Calculated properties

Q: What does DFT-r2SCAN give for columbite-type magnesium niobate (remark: without LO-TO splitting)?
A: The top zone-centre optical mode is 907 1/cm.
Measurements on MgNb2O6 (Pbcn) find a highest zone-centre phonon of 906.8 cm⁻¹ (powder, doped, Raman).

Task: estimate the DFT-r2SCAN result for hexagonal perovskite Ba5Nb4O15.
Answer: vibrational free energy at 50 K 57 meV/atom, vibrational free energy at 100 K 55 meV/atom, vibrational free energy at 200 K 43 meV/atom, vibrational free energy at 298 K 22 meV/atom, vibrational free energy at 600 K -79 meV/atom and vibrational free energy at 1000 K -269 meV/atom

Task: estimate the DFT-r2SCAN result for Rb2Se2O7 (space group #15).
Answer: u_rms(Rb) along a at 298 K 0.166 Å, root-mean-square displacement of rubidium atoms along b at 298 K 0.169 Å, root-mean-square displacement of rubidium along the c axis at 298 K 0.150 Å, u_rms(Se) along a at 298 K 0.132 Å, root-mean-square displacement of selenium atoms along b at 298 K 0.139 Å and root-mean-square displacement of selenium along the c axis at 298 K 0.137 Å

Q: What does DFT-r2SCAN give for Ag2MnSb2S6 (space group #12)?
A: The u_rms(Ag) along a at 298 K is 0.145 Å, the root-mean-square displacement of silver atoms along b at 298 K is 0.132 Å, the root-mean-square displacement of silver along the c axis at 298 K is 0.130 Å, the u_rms(Mn) along a at 298 K is 0.103 Å, the root-mean-square displacement of manganese atoms along b at 298 K is 0.104 Å and the root-mean-square displacement of manganese along the c axis at 298 K is 0.137 Å.

Q: What does PBEsol + spin-orbit coupling give for Y2Au3GaAl4 (space group #115)?
A: The ρ (I ∥ a) at 300 K is 17 μΩ cm and the ρc(300 K) is 45 μΩ cm.

Q: What does HSE06 + spin-orbit coupling give for SrGaSn (space group #194)?
A: The a-axis Seebeck coefficient αa (undoped, T = 300 K) is -1 uV/K, the a-axis Seebeck coefficient αa (undoped, T = 600 K) is -10 uV/K, the a-axis Seebeck coefficient αa (undoped, T = 900 K) is -23 uV/K, the Seebeck coefficient Sc of the undoped material at 300 K is -8 uV/K, the Seebeck coefficient Sc of the undoped material at 600 K is -21 uV/K and the Seebeck coefficient Sc of the undoped material at 900 K is -31 uV/K.

Task: estimate the DFT-r2SCAN result for ZrZnGaAl (space group Pmmm).
Answer: ωp 5.7 eV, root mean square electron velocity on the Fermi surface 0.98 ×10⁶ m/s, logarithmic average phonon frequency ω_log 21 meV, ħω̄_2 24 meV, λ⟨ω²⟩ 120 meV² and phonon energy at 50% of the integrated e-ph coupling strength λ 23 meV

Task: estimate the r2SCAN+U result for NiTi(PO4)2 (space group P21/m) (remark: without LO-TO splitting).
Answer: top zone-centre optical mode 1272 1/cm

Task: estimate the DFT-r2SCAN result for TaIr7 (space group #225).
Answer: dNN(Ir–Ir) 2.74 Å and shortest Ta–Ir distance 2.74 Å

Task: estimate the DFT-r2SCAN result for Cu2FeSiSe4 (space group #121).
Answer: root-mean-square displacement of copper along the c axis at 298 K 0.129 Å, rms displacement of Cu perpendicular to c at 298 K 0.126 Å, root-mean-square displacement of iron along the c axis at 298 K 0.119 Å, rms displacement of Fe perpendicular to c at 298 K 0.104 Å, root-mean-square displacement of silicon along the c axis at 298 K 0.092 Å and rms displacement of Si perpendicular to c at 298 K 0.091 Å

Task: estimate the DFT-r2SCAN result for MoO3 (space group P63) (at 600 K).
Answer: wavenumber below which vibrational modes carry 50% of the heat current 77 1/cm and wavenumber below which vibrational modes carry 90% of the heat current 241 1/cm

Q: What does r2SCAN and HSE06 give for MgZn2MnS4 (space group #121)?
A: The largest thickness-shear coupling k² is 1.8 %, the highest transverse thin-film piezoelectric coefficient e31,f is 0.21 C/m2 and the maximum piezoelectric energy-harvesting figure of merit (FOM) is 0.68 GPa.

Q: What does r2SCAN+rVV10 give for MnSnSe4 (space group #10) (at 300 K)?
A: The frequency ω at which the normalized cumulative κL of 100 nm grains reaches 50% is 60 1/cm and the frequency ω at which the normalized cumulative κL of 100 nm grains reaches 90% is 107 1/cm.

Task: estimate the r2SCAN + spin-orbit coupling result for electrons as charge carriers in ordered ZnSn0.5Si0.5As2 (space group #121) (remark: The undoped crystal's own electrons and holes change the coefficient by 10 μV/K or more up to 10¹⁸ per cm³ at 600 K and up to 10¹⁹ at 900 K, and the second set's often at heavier doping and lower temperature too. Those values hang on the gap, and on giving electrons and holes the same relaxation time. r2SCAN usually makes a gap too narrow. HSE06 gives these bands a gap of 0.69 eV).
Answer: thermoelectric power (TEP) at 600 K with doping of 1e+18 per cubic centimetre -274 uV/K, thermoelectric power (TEP) at 600 K with doping of 1e+19 per cubic centimetre -240 uV/K and thermoelectric power (TEP) at 600 K with doping of 1e+20 per cubic centimetre -97 uV/K

Q: What does r2SCAN+U give for NiMnO2F2 (space group #13) (at 300 K)?
A: The intragrain lattice thermal conductivity along a for a grain size of 100 nm is 8.4 W/m-K, the κL along b in a single 100 nm grain is 9.1 W/m-K and the intragranular κ_lat along the c axis (grain size 100 nm) is 12 W/m-K.

Q: What does r2SCAN+rVV10 and r2SCAN give for ordered MgTe0.75Se0.25 (space group #115)?
A: The dominant Raman mode frequency is 287 1/cm, the percentage contribution of the strongest mode to the total integrated Raman intensity is 59, the scattering efficiency of the strongest Raman-active phonon is 78 ×10⁻⁹ per cm per sr, the sum of the scattering efficiencies of all Raman lines is 130 ×10⁻⁹ per cm per sr and the average high-frequency dielectric constant ε∞ is 4.83.

Q: What does DFT-r2SCAN give for K2NiF4-type dicalcium silicate (remark: without LO-TO splitting)?
A: The top zone-centre optical mode is 742 1/cm.

Task: estimate the DFT-r2SCAN result for Li2TaNbO6 (space group P4mm).
Answer: highest longitudinal-optic (LO) polar mode frequency 938 1/cm

Task: estimate the r2SCAN and r2SCAN+rVV10 result for defect chalcopyrite mercury gallium selenide (remark: signs depend on the cell's orientation).
Answer: bare electronic contribution to r41 -3.68 pm/V, bare electronic contribution to r63 -3.52 pm/V, bare electronic contribution to r51 0.79 pm/V and bare electronic contribution to r13 0.76 pm/V

Q: What does r2SCAN + spin-orbit coupling give for hole-type charge carriers in SrZr4(PO4)6 (space group #148) (remark: The holes are so heavy that they may hop rather than move in bands, which the calculation assumes)?
A: The thermoelectric power (TEP) at 900 K with doping of 1e+18 per cubic centimetre is 855 uV/K, the thermoelectric power (TEP) at 900 K with doping of 1e+19 per cubic centimetre is 657 uV/K, the thermoelectric power (TEP) at 900 K with doping of 1e+20 per cubic centimetre is 458 uV/K and the thermoelectric power (TEP) at 900 K with doping of 1e+21 per cubic centimetre is 260 uV/K.

Q: What does HSE06 + spin-orbit coupling give for electrons as charge carriers in pyrite-type zinc disulfide?
A: The thermoelectric power (TEP) at 600 K with doping of 1e+18 per cubic centimetre is -680 uV/K, the thermoelectric power (TEP) at 600 K with doping of 1e+19 per cubic centimetre is -482 uV/K, the thermoelectric power (TEP) at 600 K with doping of 1e+20 per cubic centimetre is -288 uV/K and the thermoelectric power (TEP) at 600 K with doping of 1e+21 per cubic centimetre is -118 uV/K.

Task: estimate the DFT-r2SCAN result for bismuth indate (BiInO3) (space group #62).
Answer: u_rms(O) along a at 298 K 0.095 Å, root-mean-square displacement of oxygen atoms along b at 298 K 0.105 Å and root-mean-square displacement of oxygen along the c axis at 298 K 0.090 Å

Task: estimate the r2SCAN+U result for MnVO4 (space group Imma) (at 600 K).
Answer: median free path ℓ of the phonons that carry heat 11 nm, median speed of heat-carrying phonons 3.6 km/s and τ_median of heat-conducting phonons 2.4 ps

Task: estimate the DFT-r2SCAN result for AlB2-type MnB2 (space group P6/mmm).
Answer: rms vibrational amplitude of manganese along a single axis at T = 298 K 0.062 Å and rms vibrational amplitude of boron along a single axis at T = 298 K 0.061 Å